Simulation summary

BEEF-vdW gives body-centered cubic tungsten a B0 of 305 GPa. Experiment gives it a bulk modulus of 311 GPa (293 K). B3LYP gives 2H-molybdenum diselenide (space group #194) (remark: it relaxed far from the starting structure) a theoretical band gap Eg of 2.1 eV. As measured, it has a band gap of 1.1 eV (layer-type). B3LYP gives Co4Nb2O9 (space group #165) a unit-cell parameter a of 5.216 Å and a lattice constant c of 14.263 Å. Experiment gives it a = 5.168, c = 14.127 Å (corundum-type trigonal, 300 K, X-ray powder diffraction). PBE gives O11Pb2Se2V2 (space group #2) a unit-cell parameter a of 6.973 Å, a unit cell dimension b of 7.300 Å, a lattice constant c of 10.093 Å, a lattice angle α of 97.39 deg, a β angle of 93.14 deg and a unit-cell parameter γ of 95.36 deg. r2SCAN predicts that sellaite (magnesium fluoride) has a B0 of 108 GPa. Measurements on it find a bulk modulus of 100.93 GPa (rutile, polycrystal, 298 K, adiabatic, ultrasonic pulse). HSE06 gives Heusler alloy GeRu2Ti a unit-cell parameter a of 6.013 Å. In experiments on GeRu2Ti (Fm-3m), a = 6.034 Å (polycrystal, 300 K, powder X-ray diffraction). r2SCAN+D4 gives orthorhombic La4310 (space group #64) a unit-cell parameter a of 5.394 Å, a unit cell dimension b of 27.800 Å and a lattice constant c of 5.485 Å. As measured, La4Ni3O10 (Cmce) has a = 5.413, b = 27.96, c = 5.462 Å (diffraction, on the paper's own axes). PBE0 gives Mn7O12Si (space group #142) a second-order elastic constant C33 of 329 GPa, a second-order elastic constant C44 of 82.9 GPa and a second-order elastic constant C66 of 59.6 GPa. vdW-DF2 gives pyrophanite (manganese titanate) (space group #148) an average volume per atom of 11 Å³ per atom. Measurements on it find a volume of 10.89 Å³/atom (diffraction). PBEsol with ACBN0's U's predicts that CsErTe3Zn (space group #63) (on the r2SCAN+rVV10 structure) (remark: 4f levels left out) has a theoretical band gap Eg of 2.0 eV. As measured, it has a band gap of 2.12 eV (approximate value). vdW-DF3-opt2 predicts that wurtzite aluminum nitride (space group #186) has a formation enthalpy of -1.6 eV per atom. Measurements on AlN (P63mc) find a formation enthalpy of -75 kcal/mol (298 K). CAM-B3LYP predicts that Cs2PdSe8 (space group I41/acd) (on the r2SCAN+rVV10 structure) has a theoretical band gap Eg of 4.8 eV. HSEsol predicts that lithium metagermanate (space group #36) has a theoretical band gap Eg of 5.7 eV. In the lab, it shows an optical gap of 6.0 eV. HSEsol gives dimolybdenum nitride (space group #141) a magnetization M of 0.0 μB per atom. B3LYP gives Ba(N3)2 (space group P21/m) a unit-cell parameter a of 5.539 Å, a unit cell dimension b of 4.440 Å, a lattice constant c of 9.842 Å and a β angle of 99.04 deg. Experimentally, it has a = 5.448, b = 4.399, c = 9.613 Å (single crystal, single-crystal X-ray diffraction, on the paper's own axes). optB88-vdW predicts that BaO11V6 (space group #194) has a unit-cell parameter a of 5.823 Å and a lattice constant c of 13.244 Å. vdW-DF3-opt2 gives rock-salt neodymium nitride (remark: 4f levels left out) a theoretical band gap Eg of 0.0 eV. an optimally tuned hybrid with spin-orbit coupling gives Ag7AsS6 (space group #198) (on the r2SCAN structure) a theoretical Eg (direct) of 1.59 eV. vdW-DF-cx predicts that chalcopyrite silver aluminium sulfide has a unit-cell parameter a of 5.678 Å and a lattice constant c of 10.384 Å. When it is measured, a = 5.707, c = 10.28 Å (chalcopyrite, 298 K). revPBE+D3 gives LaIn3 (space group Pm-3m) a formation enthalpy of -0.5 eV per atom. As measured, LaIn3 (Pm-3m) has a formation enthalpy of -209 kJ/mol (AuCu3 type, 298 K, calorimetry). LC-ωPBE predicts that rutile titanium dioxide (on the r2SCAN structure) has a theoretical band gap Eg of 8.8 eV. Experiment gives it a band gap of 3.0 eV (rutile). revPBE predicts that CaSnSiO5 (space group C2/c) has a second-order elastic constant C33 of 181 GPa, a second-order elastic constant C44 of 40.5 GPa and a second-order elastic constant C66 of 42.7 GPa. PBE0 predicts that praseodymium dihydride (space group #225) has a unit-cell parameter a of 5.547 Å. In experiments on it, a = 5.516 Å (fluorite, 298 K). MS2 gives YAG (Y3Al5O12) (space group Ia-3d) an average volume per atom of 11 Å³ per atom. Experimentally, Y3Al5O12 (Ia-3d) has a volume of 10.83 Å³/atom (diffraction). PBE predicts that rubidium tetrachlorocuprate (space group #64) has a unit-cell parameter a of 15.761 Å, a unit cell dimension b of 7.329 Å and a lattice constant c of 7.329 Å. When it is measured, a = 15.534, b = 7.197, c = 7.187 Å (diffraction, on the paper's own axes). RPBE gives BaLa2O5Zn (space group #140) a high-frequency dielectric constant of 4.74. G0W0@HSE06 gives Cl2NbS2 (space group #12) (on the r2SCAN+rVV10 structure) a theoretical band gap Eg of 3.1 eV. Experiment gives it a band gap of 1.89 eV (single crystal, 298 K, indirect, optical absorption). r2SCAN+D3 gives sillenite Bi12GeO20 a high-frequency dielectric constant of 5.75. HSE06+D3 gives gadolinium aluminate perovskite a high-frequency dielectric constant of 3.93. r2SCAN+rVV10 gives B2 AgY an average volume per atom of 23 Å³ per atom. Experiment gives it a volume of 23.70 Å³/atom (diffraction). PET-OMATPES (a learned potential that was trained on r2SCAN), at its own relaxed structure and not DFT's predicts that Fe2MnGa (space group Fm-3m) (remark: in space group I4/mmm) has an average volume per atom of 13 Å³ per atom. revPBE+D3 gives CoTiO3 (space group R-3) (remark: D3 may have made this false) a unit-cell parameter a of 5.071 Å and a lattice constant c of 13.928 Å. As measured, it has a = 5.052, c = 13.939 Å (diffraction).